Calculated properties

crystal & symmetry & case & functional & result & experimental value \\
\hline
Cu$_{2}$HgSiSTe$_{2}$Se & Cm, monoclinic & shear strain of +3.6% between the [001] and [010] directions & HISS & calculated direct band gap 1.333 eV; E(ε) − E(0) 2.903 meV per atom; shear stress τ 1.057 GPa & - \\
LiGaSe2 & I-42d & - & PBEsol & calculated direct band gap 2.121 eV & band gap = 3.3 eV (powder, diffuse reflectance) \\
SrMgS$_{2}$ & P4/mmm, tetragonal & - & DSH & calculated direct band gap 3.126 eV & - \\
MgInGaTe$_{2}$S$_{2}$ & P1, triclinic & - & HSE06 & calculated direct band gap 2.263 eV & - \\
In2GaAlAs3P & Cm & +2% biaxial strain in the (001) plane & HSE06 & calculated direct band gap 1.117 eV; E(ε) − E(0) 7.380 meV per atom; average in-plane stress (tensile positive) 2.331 GPa & - \\
Sc$_{3}$InN$_{4}$ & P4/mmm, tetragonal & +1.5% [001] uniaxial strain & HSEsol & calculated direct band gap 1.309 eV & - \\
InGa2Al2As5 & Imm2 & - & PBE0 & calculated direct band gap 2.228 eV & - \\
cinnabar (HgS) & P3221 & -1.6% biaxial strain in the (11-20) plane & HSE06+D3(BJ) & calculated direct band gap 2.072 eV; E(ε) − E(0) 2.288 meV per atom; average in-plane stress (tensile positive) -1.043 GPa & unstrained HgS (α (cinnabar, hexagonal), P3121): band gap = 2.0 eV \\